Q: What does PET-OMat-S (machine-learned potential) give for Na2HgBr4 in Cmmm (remark: without LO-TO splitting)?
A: The top zone-centre optical mode is 171 cm-1.

Task: estimate the r2SCAN result for BiIn2Au8 in P-1, triclinic (-1.6% biaxial strain in the (100) plane).
Answer: density of electronic states g(E) within roughly 0.4 eV on either side of the Fermi level 0.309 states/eV per atom

Task: estimate the HSE12s result for Ag2W2NbTa3 in Pmm2, orthorhombic.
Answer: density of electronic states g(E) within roughly 0.2 eV on either side of the Fermi level 0.700 states/eV per atom

Task: estimate the r2SCAN result for AgCuZn4 in C2/m (-4.5% biaxial strain in the (100) plane).
Answer: average volume per atom 13.7 Å3/atom

Q: What does PET-OMat-S (machine-learned potential) give for Ru2NbTi3 in P4/mmm, tetragonal?
A: The bulk modulus is 174 GPa.

Q: What does LDA give for SbTeSe4 in C2/m, monoclinic (R-3m order)?
A: The computed electronic band gap is 0.00 eV.

Q: What does r2SCAN+D3(BJ) give for C2CuN2Se2 in C2/m, monoclinic (at 0.5 GPa)?
A: The longest N–neighbour distance in the first coordination sphere is 1.161 Å and the dilatation ΔV/V is -2.234 %.

Task: estimate the DD-PBE0 result for C6Cl4O2 in P21/c (at 1.5 GPa).
Answer: computed electronic band gap 3.21 eV

Q: What does r2SCAN give for SnAg2MgTe3Se in Amm2, orthorhombic (Cm order with 42% unlike pairs)?
A: The average volume per atom is 31.9 Å3/atom.

Task: estimate the PBEsol result for MoRh in Amm2.
Answer: average volume per atom 14.4 Å3/atom

Task: estimate the r2SCAN+D3(BJ) result for WSBr4 in P-1, triclinic (on the lattice of WSCl4).
Answer: computed electronic band gap 1.24 eV

Q: What does PET-MAD-S 1.6 (machine-learned potential) give for Ga3In3Sb5As in Pm, monoclinic?
A: The average volume per atom is 32.4 Å3/atom.

Q: What does PBEsol give for TlFeCl6 in R-3 (spins parallel)?
A: The highest spin moment of any atom is 3.751 Bohr magnetons.

Task: estimate the HSE03 result for AuCdSb in P63mc, hexagonal.
Answer: computed electronic band gap 0.00 eV

Task: estimate the PBEsol result for a two-dimensional structure of Ti4Se3Te5 (on the lattice of Zr4Se3Te5) (remark: doubtful).
Answer: electron work function 5.00 eV

Task: estimate the MS1 result for Cu3Co2Mo3 in R32, rhombohedral (remark: doubtful: a missing or small moment may come from starting with too little spin, or none).
Answer: density of electronic states g(E) within roughly 0.2 eV on either side of the Fermi level 0.972 states/eV per atom

Task: estimate the B1WC result for S in P21/c, monoclinic (at 4 GPa).
Answer: computed electronic band gap 2.93 eV
Measurements on S (Fddd) at ambient pressure find a band gap of 2.65 eV (direct).

Task: estimate the r2SCAN+D3(BJ) result for C2H5F6N2Sb in P21/c, monoclinic.
Answer: E_form -1.28 eV atom⁻¹

Q: What does PET-MAD-S 1.6 (machine-learned potential) give for VNiAs in Pnma (+2% uniaxial strain along [100])?
A: The strain energy per atom is 2.398 meV atom⁻¹ and the stress along the uniaxial loading direction (positive for tension) is 3.125 GPa.

Task: estimate the PET-MAD-S 1.6 (machine-learned potential) result for PbSiP2 in I-42d, tetragonal.
Answer: lowest optical phonon frequency at Γ (imaginary shown as negative) 42.23 cm-1

Q: What does r2SCAN give for Cd2AuAg3Ge2S4Se4 in C2, monoclinic?
A: The average volume per atom is 24.8 Å3/atom.

Task: estimate the r2SCAN result for GeSi4C5 in P3m1, trigonal.
Answer: calculated density 3.823 g/cc, mean nearest-neighbour distance 1.893 Å, unit-cell parameter a 3.108 Å, c-axis length 12.72 Å and average of the 4 shortest interatomic distances from the Ge site 1.943 Å

Task: estimate the r2SCAN result for BaPbTi2O6 in Amm2 (+1.6% uniaxial strain along [010]).
Answer: computed direct band gap 2.967 eV

Task: estimate the SCAN+rVV10 result for ZrTe3 in P4/mmm, tetragonal.
Answer: average volume per atom 28.2 Å3/atom
As measured, ZrTe3 (P21/m) has a volume of 28.95 Å³/atom (293 K, diffraction).

Q: What does SG4 give for SrCa3Ru2Ga2 in Cm (+3.38% shear strain between [010] and [100])?
A: The density of electronic states g(E) within roughly 0.4 eV on either side of the Fermi level is 0.684 states/eV per atom.

Q: What does HISS give for SnNiRu2 in P4/mmm, tetragonal?
A: The lowest optical phonon frequency at Γ (imaginary shown as negative) is 96.08 cm-1.

Q: What does mBEEF give for LaPdZn2Si in Imm2?
A: The density of electronic states g(E) within roughly 0.2 eV on either side of the Fermi level is 0.467 states/eV per atom.

Q: What does r2SCAN give for Sn2Pb5Se7 in Immm, orthorhombic (Immm order with 43% unlike pairs)?
A: The E_form is -0.60 eV atom⁻¹.

Task: estimate the PBEsol result for NiIr8 in I4/mmm, tetragonal (at 15 GPa).
Answer: average volume per atom 13.3 Å3/atom

Task: estimate the PBEsol result for MoTi4GeSi2 in Imm2, orthorhombic (-2.4% biaxial strain in the (001) plane).
Answer: density of electronic states g(E) within roughly 0.2 eV on either side of the Fermi level 0.671 states/eV per atom, strain energy per atom 10.09 meV atom⁻¹ and ⟨σ∥⟩ (tension positive) -4.580 GPa

Task: estimate the r2SCAN result for ScRhGe in P-62m (-0.8% uniaxial strain along [11-20]).
Answer: unit-cell parameter a 6.658 Å, c-axis length 3.852 Å, calculated density 7.464 g/cc, mean nearest-neighbour distance 2.609 Å, minimum first-shell distance around Rh 2.514 Å and longest Rh–neighbour distance in the first coordination sphere 3.108 Å
Experimentally, unstrained ScRhGe (P-62m) has a = 6.672, c = 3.794 Å.

Q: What does PBEsol give for Cu4Mg4CaSr in P-1, triclinic?
A: The E_form is -0.07 eV atom⁻¹.